First-principles data

1. O'3-NiNaO2, (001) plane strained biaxially by -0.75%: r2SCAN+rVV10 largest on-site spin moment 0.841 Bohr magnetons [experimental value: unstrained NiNaO2 (monoclinic Jahn-Teller distorted layered structure, C2/m): ordered moment 1 μB (powder, for Ni, neutron diffraction)]
2. CuCdAlS3 in Cm: SOGGA11-X computed energy band gap 4.0 eV